BaInAlTe4 (P4/nbm) by DFT (r2SCAN) => conduction-band effective mass 0.26 m_e
Sr2PtPd3Si4 (C222), neutral nitrogen at an interstitial site (N_i), 30 atoms/cell by DFT (r2SCAN) => largest displacement of a host atom 0.582 Å
monoclinic Cu2SiS3, chromium on the copper site (CrCu) (site 1 of 2), Cr doping level: 25% by SCAN => M_tot per cell 5 Bohr magnetons, largest atomic spin magnetic moment 4.142 Bohr magnetons
caesium hexafluoroosmate(V) (CsOsF6) (R-3m) by hybrid DFT (HSE06) => largest atomic spin magnetic moment 1.487 Bohr magnetons, median energy of optical transitions 11.73 eV
ZrMoSi (Pnma), (100)-oriented surface, t_film = 3.5 Å by BLYP => D(E) averaged from about 0.2 eV below to about 0.2 eV above EF 0.957 states/eV per atom
Ba2AuAg3Sn4 (P-4m2), neutral vacancy on the silver sublattice (VAg) (5-fold site), 30 atoms/cell by DFT-PBEsol (remark: doubtful: it relaxed to a cell whose proportions differ from the given one's by over 8%) => D(E) averaged from about 0.4 eV below to about 0.4 eV above EF 0.503 states/eV per atom
InGaAsSb (P4mm), (110)-oriented surface, t_film = 8.1 Å by hybrid DFT (HSE06) => theoretical band gap Eg 0.0 eV
TiNbMo2 (Fm-3m), neutral Ti vacancy, 32-atom cell, from the pure elements by PET-MAD-S 1.6 (machine-learned potential) => defect formation enthalpy ΔHf 4.4 eV
HfCuGe2 (P4/nmm), (100)-oriented surface, t_film = 3.8 Å by vdW-DF3-opt1 => theoretical band gap Eg 0.0 eV [experimental value: bulk HfCuGe2 (P4/nmm): band gap = 0 eV (a metal, no gap)]
HfTiNi2Cu2In2 (P-4m2), tin on the indium site (SnIn) (site 1 of 2), sublattice concentration 1/8 by hybrid DFT (HSE06) => D(E) averaged from about 0.4 eV below to about 0.4 eV above EF 0.285 states/eV per atom
Rb2CdGe (Cmcm), As substituting for Ge, 1 in 8 by DFT (r2SCAN) => theoretical max. energy gap near EF 0.285 eV, theoretical ε(lowest unoccupied) − ε(highest occupied) 0.000 eV
Cu3BiTe4 (Fmm2) by MACE-MPA-0 (machine-learned potential) => V/N 29 Å³/atom
scheelite-type yttrium vanadate, copper on the vanadium site (Cu_V), sublattice concentration 1/4 by M06-2X (remark: doubtful) => theoretical max. energy gap near EF 2.763 eV [experimental value: undoped YVO4 (I41/amd): band gap = 3.5 eV (host of activated phosphor)]
CsGaP (Immm), (100)-oriented surface, t_film = 7.7 Å by DFT-PBEsol => ionization potential 3.6 eV
TiFe2Al5 (I4/mmm), (100)-oriented surface, t_film = 3.9 Å by DFT-PBEsol => spin polarisation of the electronic states near the Fermi level -13.12 %, largest atomic spin magnetic moment 2.190 Bohr magnetons
La3RhAg2In3 (P31m), zinc on the indium site (ZnIn), sublattice concentration 1/9 by WC (remark: doubtful: it includes the strain energy of another functional's geometry) => substitution energy 0.6 eV